Calculated properties

Task: estimate the HSE12s result for a neutral O interstitial in Pb2SnS2Se in Pm (24-atom cell).
Answer: computed widest gap in the density of states around EF 0.824 eV and computed occupied-unoccupied gap 0.824 eV

Task: estimate the DFT (PBEsol) result for a lanthanum-on-yttrium substitution (site 2 of 3) in Y3Sc2InN6 in Cm (1-in-6 replacement).
Answer: computed widest gap in the density of states around EF 0.601 eV and computed occupied-unoccupied gap 0.601 eV

Task: estimate the AM05 result for CsZnAs in P-6m2.
Answer: computed widest gap in the density of states around EF 0.364 eV and computed occupied-unoccupied gap 0.364 eV

In the lab, undoped Pb3O4 (P42/mbc) shows a band gap of 2.1 eV (diffuse reflectance spectroscopy).
Q: What does MS1 give for a bromine-on-oxygen substitution (3-fold site) in Pb3O4 in Pbam (1-in-16 replacement)?
A: The computed widest gap in the density of states around EF is 0.778 eV and the computed occupied-unoccupied gap is 0.000 eV.

Task: estimate the r2SCAN meta-GGA result for CaMg2Ti2O7 in Imm2.
Answer: computed widest gap in the density of states around EF 2.796 eV and computed occupied-unoccupied gap 2.796 eV

Q: What does HSE06+D3 give for a neutral F vacancy in BSF in P21/m (24-atom cell) (remark: doubtful)?
A: The computed widest gap in the density of states around EF is 2.281 eV.

Measurements on undoped GeO2 (rutile, P42/mnm) find a band gap of 4.68 eV.
Q: What does HSE06 hybrid DFT give for a titanium-on-germanium substitution in α-cristobalite GeO2 in P41212 (1-in-8 replacement)?
A: The computed widest gap in the density of states around EF is 5.634 eV and the computed occupied-unoccupied gap is 5.634 eV.

Measurements on WO3 (P21/c) find a band gap of 2.68 eV (bulk).
Task: estimate the HSE06 hybrid DFT result for WO3 in P4/nmm.
Answer: computed widest gap in the density of states around EF 1.711 eV and computed occupied-unoccupied gap 1.711 eV

Experiment gives undoped Ca3GeO (Imma) a band gap of 0.8 eV (powder, diffuse reflectance).
Q: What does HISS give for Si substituting for O in cubic antiperovskite Ca3GeO in Pm-3m (1 in 8) (remark: doubtful: the moment doesn't fit the electron count, so bands are partly filled on this k-mesh)?
A: The computed widest gap in the density of states around EF is 0.457 eV, the computed occupied-unoccupied gap is 0.000 eV, the cell spin magnetic moment is 1.25 μ_B and the max. atomic spin moment ms is 0.363 μ_B.

Q: What does HSE06 hybrid DFT give for RbHgTlCl6 in P312?
A: The computed widest gap in the density of states around EF is 3.269 eV and the computed occupied-unoccupied gap is 3.269 eV.

Task: estimate the HSE06 hybrid DFT result for AgRhF4 in P21/c.
Answer: computed widest gap in the density of states around EF 2.278 eV and computed occupied-unoccupied gap 2.278 eV

Experimentally, undoped Cu2ZnSnSe4 (kesterite) has a band gap of 1.0 eV (direct).
Q: What does HSE06 hybrid DFT give for an oxygen-on-selenium substitution in stannite Cu2ZnSnSe4 (1-in-16 replacement)?
A: The computed widest gap in the density of states around EF is 0.401 eV and the computed occupied-unoccupied gap is 0.401 eV.

Q: What does HSE06 hybrid DFT give for a phosphorus-on-sulfur substitution in Cu2ZnGeS2Te2 in C2 (1-in-8 replacement)?
A: The computed widest gap in the density of states around EF is 0.609 eV and the computed occupied-unoccupied gap is 0.000 eV.

Task: estimate the HSE06 hybrid DFT result for a manganese-on-zinc substitution in ordered Cd0.75Zn0.25S0.75Se0.25 in Amm2 (1-in-4 replacement).
Answer: computed widest gap in the density of states around EF 1.850 eV, computed occupied-unoccupied gap 1.850 eV, cell spin magnetic moment 5 μ_B and max. atomic spin moment ms 4.508 μ_B

Task: estimate the DD-r²SCANH result for CaCrF5 in C2/m.
Answer: computed widest gap in the density of states around EF 9.382 eV, computed occupied-unoccupied gap 9.382 eV and max. atomic spin moment ms 2.890 μ_B

Experimentally, undoped Sb2SeTe2 (R-3m) has a band gap of 0.34 eV (296 K, optical transmission).
Task: estimate the HSE06 hybrid DFT result for a gold-on-antimony substitution in tetradymite-type Sb2SeTe2 (1-in-14 replacement).
Answer: computed widest gap in the density of states around EF 0.439 eV

Task: estimate the r2SCAN meta-GGA result for a bismuth-on-tellurium substitution (site 3 of 6) in Cd4Zn3SeTe6 in R3m (1-in-18 replacement) (remark: doubtful: the moment doesn't fit the electron count, so bands are partly filled on this k-mesh).
Answer: computed widest gap in the density of states around EF 0.365 eV and computed occupied-unoccupied gap 0.000 eV

Q: What does r²SCAN+D3(BJ)-ATM give for a calcium-on-potassium substitution in K2B2ZrO6 in R-3m (1-in-8 replacement)?
A: The computed widest gap in the density of states around EF is 4.069 eV and the computed occupied-unoccupied gap is 0.073 eV.

Task: estimate the HSE06 hybrid DFT result for a neutral phosphorus vacancy in LiCdPSe4 in I-4 (35-site supercell) (remark: doubtful).
Answer: computed widest gap in the density of states around EF 1.108 eV

Experimentally, MgMoO4 (C2/m) has a band gap of 4.97 eV (single crystal, optical absorption edge).
Task: estimate the LAK result for beta-MgMoO4.
Answer: computed widest gap in the density of states around EF 4.183 eV and computed occupied-unoccupied gap 4.183 eV

Q: What does HSE06 hybrid DFT give for ordered MgS0.25Te0.75 in Pmn21?
A: The computed widest gap in the density of states around EF is 3.302 eV and the computed occupied-unoccupied gap is 3.302 eV.

Task: estimate the HSE06 hybrid DFT result for an antimony-on-silicon substitution in stannite-type Cu2HgSiTe4 (1-in-5 replacement).
Answer: computed widest gap in the density of states around EF 0.551 eV and computed occupied-unoccupied gap 0.000 eV

In experiments on Mg0.25Zn0.75O (alloy, wurtzite, P63mc), the band gap is 3.8 eV (film, 300 K, optical absorption).
Q: What does HSE06 hybrid DFT give for a neutral oxygen vacancy (site 2 of 2) in ordered Mg0.25Zn0.75O in Cmcm (32-site supercell)?
A: The computed widest gap in the density of states around EF is 3.131 eV and the computed occupied-unoccupied gap is 3.131 eV.

Q: What does r²SCAN+D3(BJ)-ATM give for ordered NaNbSe1.5S0.5 in P3m1?
A: The computed widest gap in the density of states around EF is 0.728 eV and the computed occupied-unoccupied gap is 0.728 eV.